Compound & Symmetry & Case & experimental value & Method & Remark & Result \\
\hline
Cu$_{2}$PbSe$_{2}$Te & Imm2 & - & - & HSE06 & doubtful: it includes the strain energy of another functional's geometry & ΔE$_{f}$ -0.2 eV per atom \\
hexagonal iron monogermanide & - & +1.5% (10$\bar{1}$0) biaxial strain & unstrained FeGe (cubic B20, P213): highest zone-centre phonon 290 cm⁻¹ (single crystal, far-infrared reflectivity) & PBEsol & without LO-TO splitting & highest optical phonon frequency at Γ 336 cm^-1 \\
AlVCl$_{6}$ & R$\bar{3}$ & - & - & PBEsol & - & bulk modulus B 40 GPa \\
Sc$_{3}$GaC & P6$_{3}$/mmc & - & - & r2SCAN & - & V/N 18 A^3/atom \\
La$_{2}$Rh$_{3}$Ge & R$\bar{3}$m & -1.5% (0001) biaxial strain & - & PBEsol & without LO-TO splitting & highest optical phonon frequency at Γ 268 cm^-1 \\
Mg$_{2}$Y & Fd$\bar{3}$m & - & Mg2Y (P63/mmc): formation enthalpy -36.01 kJ/mol (calorimetry) & MACE-MPA-0 (machine-learned potential) & - & ΔE$_{f}$ -0.1 eV per atom \\
L21 FeCo$_{2}$Ga & - & - & saturation moment per atom 1.292 μB & LDA & - & total magnetic moment per atom 1.2 μB/atom \\
OsSbS & P2$_{1}$/c & - & - & r2SCAN & - & average distance from the Os site to its 3 nearest neighbors 2.364 Å \\
Mg$_{2}$LaZn$_{3}$ & P6/mmm & - & - & PBEsol & - & V/N 20 A^3/atom \\
InGa$_{2}$AlP$_{4}$ & C2/m & - & - & r2SCAN & - & density ρ 4.728 g/cc; mean NN distance 2.555 Å; a-axis length 13.76 Å; unit-cell parameter b 3.661 Å; unit-cell parameter c 6.360 Å; lattice parameter β (conventional cell) 117.3 deg \\
TiWPtAl3 & Amm2 & - & - & PBEsol & - & density of electronic states g(E) within roughly 0.2 eV on either side of the Fermi level 0.364 states/eV per atom; arithmetic mean of the Voigt and Reuss shear moduli 82.38 GPa; E$_{VRH}$ 213.0 GPa; Poisson's ratio from the Hill-averaged bulk and shear moduli 0.293; v$_{L}$ (polycrystal) 5.460 km/s; v$_{t}$ (polycrystal) 2.956 km/s \\
Cu3Au-type TaIr$_{3}$ & - & external pressure of 2 GPa & - & vdW-DF-cx & - & softest optical mode frequency at q = 0 (negative if unstable) 131.7 cm^-1 \\